crystal	space group	case	functional	result	observed
KMnOF2	I4/mcm	-	r2SCAN	density 3.84 g/cm³; energy above competing phases 59 meV/atom; cohesive energy 4.38 eV/atom	-
K2Li4Te3	I4/mmm	-	r2SCAN	density 3.26 g/cm³; cohesive energy 2.88 eV/atom	-
CaAg	Cmcm	-	r2SCAN	net magnetic moment 0.00 μB/atom	-
MgAl2C2	P6_3/mmc	-	r2SCAN	volume 12.2 Å³/atom	MgAl2C2 (P-3m1): volume 11.49 Å³/atom (298 K, diffraction)
VCr4Al2C3	R-3m	-	r2SCAN	density 5.32 g/cm³; cohesive energy 5.05 eV/atom; states at Fermi level 0.64 per eV per atom	-
Ca3GdBi3	P213	-	r2SCAN	largest atomic moment 7.10 μB; magnetisation 0.00 T; lead of parallel spins over the best other order -3 meV per magnetic atom	-
BaB4O7	C2	-	r2SCAN with spin-orbit coupling	valley splitting of the valence edge in r2SCAN 0.000 meV	-
SiAs2S4	P-42_1m	-	r2SCAN+rVV10	volume 25.5 Å³/atom	-
BaRhZn2	R-3m	-	r2SCAN	volume 22.1 Å³/atom	-
LuNi4B	P6/mmm	-	r2SCAN	shear modulus 86.7 GPa; Young's modulus 225 GPa	-
NiHg	Pm-3m	-	r2SCAN	density 14.31 g/cm³; energy above competing phases 234 meV/atom; cohesive energy 2.33 eV/atom; states at Fermi level 0.58 per eV per atom	NiHg (AuCu (L1_0) type, P4/mmm): density 15.4 g/cm³ (X-ray density, X-ray diffraction)
Be4SiN4	Cm	-	r2SCAN	net magnetic moment 0.00 μB/atom	-
HgNi3SbO8	R-3m	double counting: following, kelvin: 600	PBEsol+DMFT at 600 K, paramagnetic	gap of the paramagnet by DMFT 0.0 eV; mass enhancement by DMFT 3.8; electronic heat capacity coefficient γ by DMFT, per formula unit 57.8 mJ/(mol K²); paramagnet's largest lasting local moment along one axis by DMFT 1.0 μB; largest instantaneous local moment along one axis by DMFT 1.40 μB	-
La2Ce2O7	Fd-3m	-	HSE06	calculated band gap 4.01 eV	-
KTlI2	P-6m2	-	r2SCAN	net magnetic moment 0.00 μB/atom	-
KHg2TiF6	P-1	-	r2SCAN+U	formation energy -2.72 eV/atom	-
B2 LaMg	-	without spin polarization	r2SCAN	calculated band gap 0.00 eV	LaMg (Pm-3m): band gap 0 eV (a metal, no gap)
MgMnMoO4	Imm2	-	r2SCAN	density 5.07 g/cm³; cohesive energy 5.43 eV/atom	-
Ta2Co3Si	P63/mmc	-	r2SCAN	largest atomic moment 0.08 μB; magnetisation 0.06 T; size of the spin polarisation at Fermi level 12 %; lead of parallel spins over the best other order 0.0 meV per magnetic atom	-
BaTa2Se3S	Cmm2	-	r2SCAN+rVV10	volume 24.0 Å³/atom	-
Heusler Co2FeGe	-	-	r2SCAN	density 8.82 g/cm³; cohesive energy 4.70 eV/atom; states at Fermi level 0.151 per eV per atom	-
KLaSiS4	P21	-	r2SCAN+rVV10	net magnetic moment 0.00 μB/atom	-
MnCoGa2	P42/mnm	-	r2SCAN	largest atomic moment 3.85 μB; magnetisation 0.91 T; size of the spin polarisation at Fermi level 10 %; lead of parallel spins over the best other order 11 meV per magnetic atom	MnCoGa2 (Fm-3m): saturation moment per atom 0.335 μB (5 K, magnetometry)
SrScF5	C2/c	-	r2SCAN	net magnetic moment 0.00 μB/atom	-
CdInBr3	Cmcm	-	HSE06	calculated least direct gap 3.35 eV	-
Tl2CdSe4	I-4	-	G0W0@r2SCAN (with r2SCAN's spin-orbit coupling added)	calculated least direct gap by G0W0 with spin-orbit coupling 0.84 eV; calculated excess of the least direct gap over the band gap by G0W0 with spin-orbit coupling 0.00 eV	-
CsTlIn2Te4	I422	-	r2SCAN+rVV10	density 6.23 g/cm³; energy above competing phases 12 meV/atom; cohesive energy 2.97 eV/atom	-
CuFeCl4	P-42c	-	r2SCAN+U	calculated least direct gap 1.21 eV	-
rhombohedral LaAlO3	R-3c	-	r2SCAN	formation energy -3.63 eV/atom	formation enthalpy -1801.6 kJ/mol, or -3.7345 eV/atom (perovskite, 298 K)
Ba2AlRuO6	P4/mmm	-	r2SCAN	largest atomic moment 1.38 μB; magnetisation 0.00 T; lead of parallel spins over the best other order -132 meV per magnetic atom	-
Ni7O8	Fm-3m	transition: Néel	r2SCAN+U fit to orders, Monte Carlo	Néel temperature by the fit to orders 301 K	-
NiCuSb2	P-3m1	-	r2SCAN	volume 18.3 Å³/atom	volume 18.26 Å³/atom (diffraction)